At the r2SCAN+U level, Ag2TiO3 (silver titanate) (#2) shows a bulk modulus B of 98 GPa. According to r2SCAN+rVV10, MgNb5Sb2 (#115) has a bulk modulus B of 154 GPa. At the r2SCAN level, CsFeAl2F9 (#15) shows a bulk modulus B of 67 GPa. According to r2SCAN, MgNbO3 (#148) has a bulk modulus B of 176 GPa. At the r2SCAN level, TlCl3 (thallium(III) chloride) (#70) shows a bulk modulus B of 11 GPa. At the r2SCAN+rVV10 level, PbSnS2 (#11) shows a bulk modulus B of 35 GPa. According to r2SCAN, Co3NiSi4 (#146) has a bulk modulus B of 238 GPa. At the r2SCAN+U level, V2O3 (C2/c) shows a bulk modulus B of 216 GPa. Measurements on V2O3 (R-3c) find a bulk modulus of 197 GPa (powder, synchrotron X-ray diffraction in helium to 18.9 GPa). According to r2SCAN, Mg2W3O8 (#8) has a bulk modulus B of 158 GPa. According to r2SCAN+rVV10, CsCu2NbTe4 (#5) has a bulk modulus B of 21 GPa. According to r2SCAN, ilmenite sodium antimonate has a bulk modulus B of 85 GPa. At the r2SCAN+U level, FeMoO3 (P-1) shows a bulk modulus B of 153 GPa. At the r2SCAN level, Hf2Ta2CN3 (R-3m) shows a bulk modulus B of 297 GPa. At the PBEsol level, Li6Al2Si (#164) shows a bulk modulus B of 38 GPa. According to r2SCAN+rVV10, RbNbS2 (#194) has a bulk modulus B of 80 GPa. At the r2SCAN level, Li3O (R-3c) shows a bulk modulus B of 14 GPa. At the r2SCAN level, AgSi2As3 (#44) shows a bulk modulus B of 72 GPa. At the r2SCAN level, HfZr3Tl2C2 (P3m1) shows a bulk modulus B of 128 GPa. At the r2SCAN+U level, TiWO5 (#8) shows a bulk modulus B of 149 GPa. At the r2SCAN level, MgTiB4 (#47) shows a bulk modulus B of 202 GPa. At the r2SCAN+rVV10 level, BaCdSiS4 (#40) shows a bulk modulus B of 40 GPa. At the r2SCAN+rVV10 level, ZnIrSbSeS (#29) shows a bulk modulus B of 116 GPa. According to r2SCAN, TiNb4MoAlSn (#25) has a bulk modulus B of 166 GPa. At the r2SCAN level, Rb5AlO4 (#29) shows a bulk modulus B of 23 GPa. At the r2SCAN level, MoB2 (molybdenum diboride) (#166) shows a bulk modulus B of 313 GPa. Measurements on MoB2 (P6/mmm) find a bulk modulus of 317 GPa (powder, synchrotron XRD in a diamond anvil cell to 32.1 GPa). At the r2SCAN level, ordered SrMg2In0.5Ga1.5N4 (#10) shows a bulk modulus B of 124 GPa. According to r2SCAN, Zr2BS MAX phase has a bulk modulus B of 148 GPa. According to r2SCAN+U, K2Cu3(SeO3)4 (#2) has a bulk modulus B of 29 GPa. At the r2SCAN level, La4Ti2W7O27 (P321) shows a bulk modulus B of 223 GPa. According to r2SCAN, Cu3Au3Nb2Se8 (R3m) has a bulk modulus B of 35 GPa. At the r2SCAN level, Ca5SnGeTe3 (#38) shows a bulk modulus B of 41 GPa. According to r2SCAN, K4Pr2TeSe2S4 (#3) has a bulk modulus B of 31 GPa.